Simulation summary

Crystal & Space group & System & Method & Remark & Result & measured \\
\hline
Ba(OH)Br & Pnma & - & DFT (r2SCAN) & - & net magnetization 0.00 μB per atom & - \\
WIrAl2 & P4/nmm & - & DFT (r2SCAN) & - & volume per atom 14.5 Å³/atom & - \\
SbSeI & Pnma & - & optB86b-vdW & - & calculated density 5.39 g/cm³; signed distance to the hull of all other phases (positive above) 35 meV per atom & density = 5.88 g/cm³ (298 K, X-ray) \\
Sc2MnGa8 & P4/mmm & - & DFT (r2SCAN) & - & maximum magnetic moment on an individual atom 2.88 Bohr magnetons; magnetization 0.00 T; Fermi-level spin polarization magnitude 0.0 %; energy by which FM order is favored over the best competing order -17 meV per magnetic atom & - \\
EuInGeH & P3m1 & - & DFT (r2SCAN) & - & net magnetization 1.75 μB per atom & - \\
CsMn2AsS & I4mm & - & DFT (r2SCAN) & - & net magnetization 0.00 μB per atom & - \\
Li2CoTe2 & Pmma & - & DFT (r2SCAN) & - & net magnetization 0.00 μB per atom & - \\
Na3PaSe4 & I-43m & - & r²SCAN+rVV10 & - & enthalpy of formation -1.51 eV per atom & - \\
CoICl & Cc & - & r²SCAN+U & - & largest altermagnetic band splitting 0.28 eV; average altermagnetic spin splitting 0.070 eV; stabilization energy of the best altermagnetic state over the best non-altermagnetic state 6.0 meV per magnetic atom & - \\
Cs2Li2HfTe4 & C222 & - & r²SCAN+rVV10 & - & enthalpy of formation -1.22 eV per atom & - \\
Sc2Mg3Ni4Al7 & Cm & - & DFT (r2SCAN) & - & theoretical bandgap energy 0.00 eV & - \\
MgCr2Te4 & Fd-3m & - & DFT-PBE & - & enthalpy of formation -0.37 eV per atom & - \\
KZnAs & P63/mmc & - & r²SCANh & - & volume per atom 26.2 Å³/atom & volume = 26.43 Å³/atom (diffraction) \\
TiOsSi & Pnma & ISPIN = 1 & DFT (r2SCAN) & - & volume per atom 14.5 Å³/atom & - \\
AgHgPd2Te2 & P4mm & - & r²SCAN+rVV10 & - & enthalpy of formation -0.17 eV per atom & - \\
AgInOCl2 & Pmmn & - & DFT (r2SCAN) & - & theoretical bandgap energy 0.34 eV & - \\
CrBrCl & I41md & - & a test of r²SCAN+U's magnetic order (no splitting calculated) & - & mean altermagnetic spin-splitting energy calculated with the HSE06 hybrid functional 0.000 eV & - \\
TiV2H4 & I4/mmm & - & DFT (r2SCAN) & - & enthalpy of formation -0.34 eV per atom & - \\
AlCrF5 & C2/c & - & r²SCAN+rVV10 & the magnetic order is undecided & maximum magnetic moment on an individual atom 3.07 Bohr magnetons; magnetization 0.57 T; energy by which FM order is favored over the best competing order 0.0 meV per magnetic atom & - \\
MnTi6TeO16 & Cmmm & - & r²SCAN+U & - & enthalpy of formation -2.85 eV per atom & - \\
ScCrHfO5 & Cc & - & DFT-PBE & - & calculated density 6.19 g/cm³; crystal binding energy relative to isolated atoms 6.71 eV per atom & - \\
Hf3Ni2Sn3 & Cmcm & - & DFT-PBE & - & enthalpy of formation -0.37 eV per atom & - \\
Sm3CSb & Pm-3m & - & the Hubbard-I limit (on PBEsol, with multiplets scaled to measurement) & - & energy of the unoccupied 4f level above the Fermi level 0.97 eV; Hubbard-I lanthanide valency 3 & - \\
Cu2SnS3 & Cc & - & DFT (r2SCAN) & - & first-step O2 uptake by mass 1.4 % & - \\